Simulation summary

Q: What does PBE+D3(BJ) give for WMoS3Se (#156) (under biaxial strain of -1.6% in the (0001) plane)?
A: The perpendicular strain ε⊥ along the (0001) normal is 0.561 %.

Q: What does MACE-MPA-0 (machine-learned potential) give for ZrSiN2O (#8)?
A: The Hill shear modulus is 50.85 GPa, the Young's modulus E in the Hill approximation is 127.7 GPa, the Hill-averaged Poisson ratio is 0.255, the polycrystalline P-wave velocity is 6.494 km/s, the vt (polycrystal) is 3.724 km/s and the θD from elastic constants is 501.7 K.

Q: What does PET-OMat-S+D3(BJ) (machine-learned potential) give for Mg3ZnO4 (#166)?
A: The single-crystal elastic constant C44 is 88.84 GPa, the Hill-averaged Poisson ratio is 0.243, the polycrystalline P-wave velocity is 8.302 km/s, the vt (polycrystal) is 4.835 km/s and the θD from elastic constants is 754.1 K.

Task: estimate the LDA+U result for SrMn2O3 (#65).
Answer: density of states within about 0.2 eV of the Fermi energy 0.290 states/eV per atom, spin polarization P close to the Fermi level -19.71 % and maximum spin magnetic moment on a single atom 4.137 μ_B

Q: What does PBEsol give for MnFe4Co3 (#6)?
A: The formation enthalpy is 0.04 eV per atom.

Task: estimate the GFN1-xTB (tight binding) result for wurtzite InP (P63mc).
Answer: volume per atom 26.7 Å^3/atom
Experimentally, InP (F-43m) has a volume of 25.41 Å³/atom (diffraction).

Q: What does PBE give for BaNbMnP2 (#119) (remark: doubtful: it includes the strain energy of another functional's geometry)?
A: The formation enthalpy is -0.80 eV per atom.

Task: estimate the LDA result for Hf2SnGeO8 (#65).
Answer: calculated band-gap energy 1.87 eV

Task: estimate the MACE-MPA-0 (machine-learned potential) result for Sr4SeS3 (Pm-3m) (remark: without LO-TO splitting).
Answer: maximum zone-center phonon frequency (no LO-TO splitting) 179 cm^-1

Task: estimate the HSE06 result for an atomically thin sheet of CuBr.
Answer: calculated band-gap energy 3.25 eV

Q: What does SevenNet-0+D3(BJ) (machine-learned potential) give for tetragonal AgI (#129) (remark: without LO-TO splitting)?
A: The maximum zone-center phonon frequency (no LO-TO splitting) is 121 cm^-1.
Experimentally, AgI (P63mc) has a highest zone-centre phonon of 112 cm⁻¹ (nanostructure, Raman scattering).

Task: estimate the PBE result for Sc2Ge2Te5 (#164) (under biaxial strain of -1.2% in the (0001) plane).
Answer: calculated band-gap energy 0.47 eV

Q: What does r2SCAN give for stannite-type Cu2ZnSnSe4 (under biaxial strain of +2.4% in the (001) plane)?
A: The a-axis length is 5.827 Å, the c lattice constant is 11.08 Å, the crystal density is 5.536 g/cm^3, the ⟨dNN⟩ is 2.454 Å, the smallest first-neighbour distance of zinc is 2.493 Å and the distance from zinc to the furthest atom in its first coordination sphere is 2.493 Å.
In experiments on unstrained Cu2ZnSnSe4 (stannite, I-42m), a = 5.681, c = 11.34 Å (300 K) and the density is 5.67 g/cm³ (298 K).

Task: estimate the PBE result for ZrTa4C5 (#12) (under biaxial strain of +1.2% in the (001) plane).
Answer: density of states within about 0.2 eV of the Fermi energy 0.295 states/eV per atom, energy relative to the unstrained structure 6.728 meV atom⁻¹ and average in-plane stress (σxx + σyy)/2 (tensile > 0) 7.666 GPa

Q: What does LDA give for an atomically thin sheet of SnO?
A: The ionization potential is 5.77 eV.

Task: estimate the r2SCAN result for NaMnO2 (#2) ([001] axis strained uniaxially by -0.5%).
Answer: maximum spin magnetic moment on a single atom 3.216 μ_B
In experiments on unstrained NaMnO2 (P-1), the ordered moment is 2.92 μB (for Mn, neutron powder diffraction).

Task: estimate the PBE result for Na2CO3 (#12) (under biaxial strain of +2.4% in the (001) plane).
Answer: energy relative to the unstrained structure 4.089 meV atom⁻¹ and average in-plane stress (σxx + σyy)/2 (tensile > 0) 2.430 GPa

Q: What does PET-OMat-S (machine-learned potential) give for MoCo8Ni (#156)?
A: The Hill shear modulus is 81.44 GPa, the Young's modulus E in the Hill approximation is 213.6 GPa, the single-crystal elastic constant C11 is 299.8 GPa, the single-crystal elastic constant C12 is 167.3 GPa, the single-crystal elastic constant C13 is 104.0 GPa and the single-crystal elastic constant C33 is 348.2 GPa.

Q: What does r2SCAN give for BaTiO3 (Amm2)?
A: The calculated direct band gap is 3.046 eV.
In experiments on BaTiO3 (tetragonal, P4mm), the smallest direct gap is 3.05 eV (single crystal, 298 K, from k^2 extrapolation, optical absorption edge).

Task: estimate the PBE result for Mn3OsSi3 (#62).
Answer: formation enthalpy -0.13 eV per atom

Task: estimate the PBEsol result for perovskite-type RbNbO3 (#38).
Answer: calculated band-gap energy 2.18 eV

Task: estimate the PW91 result for Zn8S7Te (#156) ([11-20] axis strained uniaxially by +1.2%).
Answer: calculated direct band gap 0.343 eV

Task: estimate the r2SCAN result for hexagonal LaCl3 (P63/m).
Answer: temperature of fusion (T_fus) 882.4 K
When it is measured, the melting point is 860 °C (hexagonal).

Q: What does rev-vdW-DF2 give for CdSnSTe (#38)?
A: The crystal density is 6.059 g/cm^3, the ⟨dNN⟩ is 2.753 Å, the a-axis length is 4.205 Å, the b is 4.063 Å, the c lattice constant is 12.54 Å and the first-shell ⟨d⟩ at the Cd site is 2.556 Å.

Q: What does GW (G0W0@PBE) give for InScNP (P3m1) (+1.5% biaxial strain in the (0001) plane)?
A: The calculated direct band gap is 1.950 eV.

Q: What does PET-MAD-S 1.6 (machine-learned potential) give for YInAs4Al2N8 (Cm)?
A: The formation enthalpy is -0.23 eV per atom.

Task: estimate the PBE+U result for BaNiAl4O8 (Imm2).
Answer: maximum spin magnetic moment on a single atom 1.820 μ_B

Task: estimate the r2SCAN result for SbNbO4 (#14) (initially P21/c).
Answer: minimum Nb–neighbor distance d_min 1.797 Å

Q: What does SevenNet-0 (machine-learned potential) give for Ir2PdNiSi4 (#6) (remark: doubtful: it relaxed to a cell whose proportions differ from the given one's by over 8%)?
A: The volume per atom is 13.8 Å^3/atom.

Task: estimate the PBEsol result for γ-TiAl (#123) (with the lattice vectors of TiGa).
Answer: θD from elastic constants 576.5 K

Task: estimate the r2SCAN result for K2TaNbO6 (#160) (under biaxial strain of -3% in the (11-20) plane).
Answer: perpendicular strain ε⊥ along the (11-20) normal 2.113 %

Q: What does PBE give for TiCrCN (#123) (remark: not the ground state)?
A: The crystal density is 5.535 g/cm^3, the ⟨dNN⟩ is 2.080 Å, the a-axis length is 3.013 Å, the c lattice constant is 4.159 Å and the average Cr-site bond length (6 nearest neighbors) is 2.114 Å.